With GW (G₀W₀@PBE), we obtain for SnSi3O8 (C2/m) a calculated band gap of 5.8 eV.

With GGA-PBE, we obtain for SnPb₃Ge₄ (#38) a calculated band gap of 0.0 eV.

With PET-OMat-S (machine-learned potential), we obtain for the (112̄0) facet of ordered In₀.₂Ga₀.₈As (#160) (film 4.1 angstroms in thickness) a surface energy of 0.4 J/m2.

Calculations on MgZn5O6 (Cm) with GGA-PBEsol yield a calculated widest gap near the Fermi level of 1.060 eV and a calculated gap between filled and empty levels of 1.060 eV.

With rev-vdW-DF2, we obtain for Bi₂SbGaTe₆ (#8) an energy of formation of -0.2 eV/atom.

Calculations on the (001) surface of Pt3Au (C2/c) (6.9 Å film) with PW91 (remark: doubtful: it includes the strain energy of another functional's geometry) yield a surface energy of 1.1 J/m2.

With GGA-PBE, we obtain for the Vac_{Pb}⁰ defect in a sheet of PbO (periodic cell with 36 atoms) (remark: doubtful) a work function of 4.4 eV.

Calculations on ordered Ge₁.₅Si₁.₅N₄ (#6) with PBEsol+D3 yield a volume of 11 Å³/atom.

With GGA-PBEsol, we obtain for ZrGeO₄ (#14) a mean electron mass of 0.66 m_e.

With r²SCAN, we obtain for ZnCd3TeSe2S (Cm) a mean distance from Zn to its 4 nearest neighbours of 2.494 Å and a mean distance from Cd to its 4 nearest neighbours of 2.673 Å.

Calculations on KMgH₃ (#221) with GGA-PBEsol yield a lattice constant a of 3.969 Å. As measured, it has a = 4.01 Å (20 K, low-temperature X-ray powder diffraction).

Calculations on a sheet of β-GaS (P63/mmc) (4 layers) with HSE06@PBE yield an ionization energy of 6.2 eV. Experimentally, GaS (P63/mmc) has an ionisation energy of 6.5 eV (ultraviolet photoemission in ultrahigh vacuum).